[HSE06 hybrid DFT] YbMnSi2O7 (C2): theoretical band-gap energy = 2.59 eV
[HSE06 hybrid DFT] SnZnCu2Se3S (Cm): theoretical band-gap energy = 0.72 eV; vs observed: Cu2ZnSn(S0.25Se0.75)4 (alloy, kesterite, I-4): optical gap = 1.1 eV (film, solar cell absorber, S/(S+Se) ratio by EDS, external quantum efficiency)
[HSE06 hybrid DFT] C11H12N4O (P-1): theoretical band-gap energy = 4.10 eV
[r2SCAN meta-GGA] GaYLa (Pnma): theoretical band-gap energy = 0.00 eV
[GW (G0W0@r2SCAN)] chalcopyrite MgSiN2 (I-42d): theoretical band-gap energy = 5.52 eV; vs observed: MgSiN2 (wurtzite-type superstructure, orthorhombic, Pna21): band gap = 5.6 eV (powder, X-ray absorption and emission spectroscopy)
[HSE06 hybrid DFT] Cd2OsH6 (Fm-3m): theoretical band-gap energy = 3.66 eV
[GW (G0W0@r2SCAN)] MgBiO3 (R3): theoretical band-gap energy = 2.36 eV
[r2SCAN meta-GGA] Na3TiIr3S8 (R-3m): theoretical band-gap energy = 0.41 eV
[HSE06 hybrid DFT] Bi3SeCl7 (P3m1): theoretical band-gap energy = 3.22 eV
[r2SCAN+rVV10] C8H8Cl2O4S (P-1): theoretical band-gap energy = 3.26 eV
[HSE06 hybrid DFT] MnTlKF6 (P-31c): theoretical band-gap energy = 2.71 eV
[HSE06 hybrid DFT] Er2Co(SO4)2(TeO3)2 (P-1) (remark: 4f levels left out): theoretical band-gap energy = 4.76 eV
[r2SCAN+rVV10] InAlSe2 (Cm): theoretical band-gap energy = 0.87 eV
[HSE06 hybrid DFT] KY3Ag2Se6 (C2/m): theoretical band-gap energy = 2.47 eV
[HSE06 hybrid DFT] Ba3B6O13H2 (Pc): theoretical band-gap energy = 6.61 eV
[r2SCAN+U] Bi2CoO6 (P321): theoretical band-gap energy = 0.00 eV
[HSE06 hybrid DFT] CsMoO(P2O7) (P21/c): theoretical band-gap energy = 3.24 eV
[HSE06 hybrid DFT] Ba8Y4Cu12O27 (C2/m): theoretical band-gap energy = 0.00 eV
[r2SCAN+rVV10] C11H12N4O7S (P1): theoretical band-gap energy = 1.87 eV
[r2SCAN meta-GGA] NbTaO4 (P2/c): theoretical band-gap energy = 0.00 eV
[HSE06 hybrid DFT] KLiHgSe2 (C2/m): theoretical band-gap energy = 1.62 eV
[HSE06 hybrid DFT] Sr2PdO8H8 (P21/c): theoretical band-gap energy = 4.04 eV
[HSE06 hybrid DFT] PdTl2Rb2O6 (C2/m): theoretical band-gap energy = 2.88 eV
[r2SCAN+rVV10] Y3BBi (Cmmm): theoretical band-gap energy = 0.00 eV